We ran r²SCAN+D4 on Cd2Zn3S2Se3 (R3m, rhombohedral) and found that its atomic volume is 23.5 Å³/atom.
When Y6InBiO2 (Fm-3m, cubic) is calculated with r2SCAN meta-GGA, the atomic volume is 21.9 Å³/atom.
We ran r²SCAN+D3(BJ) on Ta4TeSe7 (P3m1) and found that its atomic volume is 22.8 Å³/atom.
Measurements on VB2 (P6/mmm) find a volume of 7.93 Å³/atom (295 K, diffraction). We ran BEEF-vdW on AlB2-type VB2 (P6/mmm) and found that its atomic volume is 7.8 Å³/atom.
We ran HSE06 hybrid DFT on Rh5Cd (P4/mmm, tetragonal) (uniaxial [110] strain of +2.4%) and found that its atomic volume is 14.5 Å³/atom.
When Ta3Ag2Au (C2/m, monoclinic) is calculated with r2SCAN meta-GGA, the atomic volume is 17.3 Å³/atom.
We ran HSE06 hybrid DFT on Sr3CuAg2As3 (R32) (at 4 GPa) and found that its atomic volume is 23.0 Å³/atom.
We ran MACE-MPA-0 (machine-learned potential) on In3NAsSb (P3m1, trigonal) (uniaxial [1-100] strain of -0.5%) and found that its atomic volume is 26.6 Å³/atom.
We ran r²SCAN+SOC on Sn6Si3Ge (R3m, rhombohedral) (external pressure of 4.5 GPa) and found that its atomic volume is 27.1 Å³/atom.
When Al6P3SbAs2 (Cm, monoclinic) is calculated with GGA-PBEsol, the atomic volume is 22.5 Å³/atom.
When TaNbCo2Ge2 (P-4m2) is calculated with PET-OMat-S (machine-learned potential), the atomic volume is 15.5 Å³/atom.
When NaScW2O8 (I-4) is calculated with MS-B86bl, the atomic volume is 12.2 Å³/atom.
When AlBPSb (P3m1, trigonal) (+1% (0001) biaxial strain) is calculated with r²SCAN+D3(BJ), the atomic volume is 19.6 Å³/atom.
We ran MACE-MPA-0 (machine-learned potential) on Ag5Cu (Pmmm) and found that its atomic volume is 17.1 Å³/atom.
We ran HSE06 hybrid DFT on MgY2Rh (P4/mmm) and found that its atomic volume is 23.8 Å³/atom.
When CoInSi (P21/m) is calculated with HSE06 hybrid DFT, the atomic volume is 15.2 Å³/atom.
In the lab, HgS (F-43m) shows a volume of 25.05 Å³/atom (diffraction). When β-HgS (F-43m, cubic) is calculated with MS-PBEl, the atomic volume is 26.5 Å³/atom.
When Ga2Te3 (I4_1md, tetragonal) is calculated with DFT-LDA, the atomic volume is 32.9 Å³/atom.
We ran PET-OMat-S+D3(BJ) (machine-learned potential) on monoclinic SiAs (C2/m) (at 6 GPa) and found that its atomic volume is 19.1 Å³/atom.
We ran MS2 on CaSnSe2 (P4/mmm, tetragonal) and found that its atomic volume is 26.4 Å³/atom.
When Rh4SiP (R-3m, rhombohedral) is calculated with HSE06 hybrid DFT, the atomic volume is 13.9 Å³/atom.
Measurements on CuSe2 (Pnnm) find a volume of 19.43 Å³/atom (diffraction). When CuSe2 (P6_3/mmc, hexagonal) is calculated with SCAN+rVV10, the atomic volume is 20.4 Å³/atom.
We ran DFT-LDA on Cs2PbCl2At2 (I4/mmm, tetragonal) (uniaxial [110] strain of -1%) and found that its atomic volume is 40.9 Å³/atom.
We ran GGA-PBEsol on ZrSe2 (Pnma) and found that its atomic volume is 20.1 Å³/atom.
We ran r2SCAN meta-GGA on ZrFePt2 (C2/m, monoclinic) and found that its atomic volume is 15.7 Å³/atom.
When MoNi4 (I4/m) is measured, the volume is 11.66 Å³/atom (diffraction). We ran GGA-PBEsol on D1a MoNi4 and found that its atomic volume is 11.2 Å³/atom.
We ran r2SCAN meta-GGA on BeCdGeS4 (I-4, tetragonal) and found that its atomic volume is 21.0 Å³/atom.
When Sc2InSe (R-3m, rhombohedral) is calculated with MS-PBEl, the atomic volume is 22.7 Å³/atom.
When B3N2As (C222) is calculated with PET-MAD-S 1.6 (machine-learned potential), the atomic volume is 8.3 Å³/atom.
When BaNiAs2 (Cmcm) is calculated with SevenNet-l3i5 (machine-learned potential), the atomic volume is 21.8 Å³/atom.
We ran GGA-PBEsol on Fe2Co4AlGaC2 (I4/mmm) and found that its atomic volume is 10.0 Å³/atom.
We ran GGA-PBEsol on Ti4ZrCu (P4/mmm, tetragonal) and found that its atomic volume is 16.7 Å³/atom.